When CsPbBr3 (Pm-3m) is measured, the volume is 40.45 Å³/atom (diffraction). cubic CsPbBr3 (Pm-3m) was studied in PET-OMAD-S (machine-learned potential), where its volume equals 40.5 Å³/atom.
Within r2SCAN+rVV10, the (100) facet of BaLaSi2 (No. 63) (9.1 Å slab) is found to have a work function of 2.99 eV.